| Formula | Space group | Case | observed | Method | Result |
|---|---|---|---|---|---|
| Hf2 O6 Pb1 Sr1 | Amm2 | - | - | PBE | CBM effective mass 0.74 m0 |
| Mo3WS8 | - | sheet, +0.8% biaxial strain in its plane | - | LDA | strain energy per atom 1.702 meV per atom; avg. in-plane σ_2D (tension > 0) 1.420 N/m |
| F6 K2 Pd1 | Fm3̄m | - | F6 K2 Pd1 (P-3m1): volume 14.68 Å³/atom (diffraction) | LDA | V/N 13.5 A^3/atom |
| Al4 As7 Ga4 Sb1 | Pm | -3% strain applied along the [001] axis | - | PET-OMAD-S (machine-learned potential) | V/N 23.1 A^3/atom |
| Al2 As2 Ga1 N1 | Immm | 2 GPa | - | PBEsol | length of lattice vector a 2.946 Å; b-axis length 4.980 Å; c-axis lattice parameter 11.87 Å; D_calc 5.483 g cm⁻³; average distance from each atom to its closest neighbor 2.286 Å; ⟨d⟩ from the N site to its 6 NNs 2.165 Å |
| As1 Lu3 Se3 | R3m | - | - | PBEsol | V/N 22.8 A^3/atom |
| α-quartz SiO2 | P3221 | - | shear modulus 45 GPa (quartz), Young's modulus 76 GPa (quartz, single crystal, whisker, tensile along whisker axis) | PBE | modulus of rigidity (Hill average) 42.21 GPa; polycrystalline Young's modulus (Hill) 87.41 GPa; energy relative to the P41212 phase 7.68 meV per atom |
| B1 ZnO | - | biaxial ε_∥ = +2%, (111) plane | unstrained ZnO (wurtzite, P63mc): band gap 3.37 eV (bulk) | PBE0@PBE | calculated energy band gap 2.98 eV |
| O5 Ta2 | Cm | - | O5 Ta2 (phase not stated): formation enthalpy -488.8 kcal/mol (298 K, combustion calorimetry) | BLYP | formation energy from the elements -3.00 eV atom⁻¹ |
| Mo1 Nb1 Se4 | Cm | +0.75% strain applied along the [100] axis | - | rev-vdW-DF2 | density of electronic states g(E) within roughly 0.2 eV on either side of the Fermi level 0.625 states/eV per atom; strain energy per atom 0.132 meV per atom; σ_uniaxial (tensile > 0) 0.374 GPa |
| Ni4AgCuSn2 | R-3m | +1.6% biaxial strain in the (0001) plane | - | r²SCAN | V/N 13.9 A^3/atom |
| SrCuTiO4 | I4mm | - | - | PBE | V/N 12.0 A^3/atom |